Computed values

When BaVSb2 [I4/mmm] is calculated with LDA (remark: doubtful: it includes the strain energy of another functional's geometry), the formation energy from the elements is -0.4 eV/atom.
We ran PW91 on lead silicide (PbSi$_{2}$) [P3m1, trigonal] and found that its electronic DOS in a window of about ±0.2 eV centered on the Fermi energy is 0.102 states/eV per atom.
When WMoS3Se [Cm] (+1.5% biaxial strain in the (100) plane, other dimensions held) is calculated with PBE+D3(BJ), the calculated lowest direct bandgap is 1.452 eV.
When cobalt nickel oxide (CoNi$_{3}$O$_{4}$) [Cmmm, orthorhombic] (uniaxial [001] strain of +2%) is calculated with PBE, the electronic DOS in a window of about ±0.2 eV centered on the Fermi energy is 0.649 states/eV per atom, the electron spin polarization in an energy window around E$_{F}$ is -33.16 %, the maximum local spin moment is 2.455 μ_B, the energy relative to the unstrained structure is 1.084 meV atom⁻¹ and the uniaxial stress (tension positive) is 2.344 GPa.
We ran SevenNet-l3i5 (machine-learned potential) on SiGe$_{5}$N$_{8}$ [Pm, monoclinic] (+1.5% isotropic strain within the (001) plane) and found that its energy relative to the unstrained structure is 5.337 meV atom⁻¹ and its mean biaxial stress (tension positive) is 4.616 GPa.
When hafnium zirconium nickel silicide (HfZrNi$_{2}$Si$_{4}$) [Pm, monoclinic] (+1.5% isotropic strain within the (001) plane) is calculated with LDA, the electronic DOS in a window of about ±0.2 eV centered on the Fermi energy is 0.311 states/eV per atom.
When L12 NbCo$_{3}$ is calculated with PBEsol, the wavenumber of the lowest-lying optical phonon at the Brillouin zone centre (negative if imaginary) is 191.9 cm^-1.
When hafnium zirconium vanadium oxide (Hf$_{2}$ZrVO$_{8}$) [Cmmm, orthorhombic] is calculated with PBEsol+U, the maximum local spin moment is 0.981 μ_B.
We ran MACE-MPA-0 (machine-learned potential) on rutile VO$_{2}$ (-1% isotropic strain within the (001) plane) (remark: doubtful: it relaxed to a cell whose proportions differ from the given one's by over 8%) and found that its energy relative to the unstrained structure is 1.833 meV atom⁻¹ and its mean biaxial stress (tension positive) is -2.909 GPa.
Experimentally, HfSiO4 (I41/amd) at ambient pressure has a volume of 10.73 Å³/atom (diffraction). When HfSiO$_{4}$ [F$\bar{4}$3m, cubic] (under 1.5 GPa) is calculated with PBEsol, the average volume per atom is 23 Å3/atom.
When titanium tin platinum sulfide (TiSnPt$_{2}$S$_{8}$) [C2/m, monoclinic] (+1.2% isotropic strain within the (001) plane) is calculated with PBE, the hole effective mass (harmonic mean over directions) is 0.784 mₑ, the energy relative to the unstrained structure is 1.611 meV atom⁻¹ and the mean biaxial stress (tension positive) is 1.079 GPa.
When Nb$_{4}$CN$_{3}$ [Pm$\bar{3}$m, cubic] is calculated with PET-OMat-S (machine-learned potential) (remark: without LO-TO splitting), the top zone-centre optical mode is 506 cm^-1.
When zirconium platinum selenide (ZrPtSe$_{4}$) [P2/c, monoclinic] (+1% isotropic strain within the (100) plane) is calculated with PBE+D3(BJ), the average volume per atom is 23 Å3/atom.
When MoAl2 [Fm-3m] is calculated with PBE, the electronic DOS in a window of about ±0.2 eV centered on the Fermi energy is 0.941 states/eV per atom, the average Fermi velocity is 3.945 10⁵ m/s, the electron spin polarization in an energy window around E$_{F}$ is -18.24 % and the maximum local spin moment is 0.904 μ_B.
When HfZr2CN2 [Imm2] is calculated with PBEsol, the maximum first-shell bond length around hafnium is 2.283 Å.
We ran PBEsol on yttrium manganese sulfide (Y$_{2}$Mn$_{2}$S$_{7}$) [Fd$\bar{3}$m, cubic] and found that its average volume per atom is 19 Å3/atom.
We ran PBE on TaNb$_{3}$C$_{2}$N$_{2}$ [R$\bar{3}$m, rhombohedral] (+1.6% isotropic strain within the (0001) plane) and found that its a is 3.199 Å, its c-axis lattice parameter is 30.39 Å, its crystal density is 9.464 g/cc, its mean nearest-neighbour (NN) spacing is 2.231 Å, its smallest first-neighbour distance of nitrogen is 2.219 Å and its maximum first-shell bond length around nitrogen is 2.258 Å.
When Cs$_{2}$PbGeI$_{6}$ [Fm$\bar{3}$m, cubic] is calculated with PET-OMat-S (machine-learned potential), the average volume per atom is 48 Å3/atom.
We ran MACE-MPA-0 (machine-learned potential) on Mo6IrPt [Pm-3] and found that its wavenumber of the lowest-lying optical phonon at the Brillouin zone centre (negative if imaginary) is -33.44 cm^-1.
When magnesium tin sulfide (MgSn$_{3}$S$_{4}$) [R$\bar{3}$m, rhombohedral] is calculated with MACE-MPA-0 (machine-learned potential), the formation energy from the elements is -0.6 eV/atom.
When indium gold antimonide (In$_{2}$AuSb$_{3}$) [Imm2, orthorhombic] is calculated with PBE, the electronic DOS in a window of about ±0.2 eV centered on the Fermi energy is 0.491 states/eV per atom.
We ran PET-OMat-S (machine-learned potential) on the Pt-Ni-Cu compound PtNiCu$_{3}$ [P3m1, trigonal] and found that its average volume per atom is 14 Å3/atom.
We ran r²SCAN on indium gallium aluminum nitride (In$_{4}$GaAl$_{3}$N$_{8}$) [P3m1, trigonal] and found that its hole effective mass (harmonic mean over directions) is 0.436 mₑ.
When titanium niobium molybdenum nitride (TiNb$_{2}$MoN$_{4}$) [P3m1, trigonal] is calculated with PBE, the formation energy from the elements is -1.0 eV/atom.